Computed values

Formula & Symmetry & System & Method & Remark & Result & experiment \\
\hline
Al$_{2}$GaN$_{2}$P & P2$_{1}$ & +3% strain along the [100] axis, no transverse cell relaxation & PBEsol+D3 & - & mean electron effective mass 0.22 m_e & - \\
Zr6CN3 & R3 & - & DFT (PBE) & - & volume 15 Å³/atom & - \\
Au$_{3}$Pd & I4/mmm & -1.5% axial strain in the [001] direction & DFT (r2SCAN) & - & lattice constant a 4.157 Å; lattice constant c 7.807 Å; density 17.16 g/cm³; mean distance to the nearest neighbour 2.851 Å; shortest distance from Pd to its first shell of neighbours 2.851 Å; longest distance from Pd to its first shell of neighbours 2.940 Å & - \\
BiSbSe$_{3}$ & - & free-standing 2D crystal, isotropic in-plane strain of +2.4% & WC & doubtful: it includes the strain energy of another functional's geometry & energy relative to the unstrained cell 8.369 meV/atom & - \\
NaTe$_{2}$O$_{6}$ & Fd-3m & - & DFT (r2SCAN) & without LO-TO splitting & highest zone-center phonon frequency 606 cm-1 & - \\
WSi$_{2}$ & Fm-3m & - & MACE-MPA-0 (machine-learned potential) & - & volume 16 Å³/atom & WSi2 (I4/mmm): volume = 13.48 Å³/atom (diffraction) \\
NbTaO$_{5}$ & I4mm & at a pressure of 8 GPa & HSE06@PBE & - & calculated band gap 3.3 eV & - \\
cubic ZrCs$_{2}$I$_{6}$ & - & (001) in-plane biaxial strain of +0.8% & PET-OMAD-S (machine-learned potential) & - & volume 43 Å³/atom & - \\
In2GaAlS6 & P-6m2 & - & DFT (LDA) & - & mean electron effective mass 0.09 m_e & - \\
Sn5C4Ge & R3m & - & PET-MAD-S 1.6 (machine-learned potential) & - & volume 18 Å³/atom & - \\
NaBaHfBiO6 & F-43m & - & DFT (PBE) & - & volume 15 Å³/atom & - \\
ZnIn2Se4 & I-4 & - & DFT (PBE) & - & density 5.102 g/cm³; mean distance to the nearest neighbour 2.543 Å; lattice constant a 5.812 Å; lattice constant c 11.77 Å; mean distance from the Zn site to its 4 nearest neighbours 2.505 Å & density = 5.44 g/cm³ (defect chalcopyrite), a = 5.711, c = 11.42 Å (defect chalcopyrite, 298 K) \\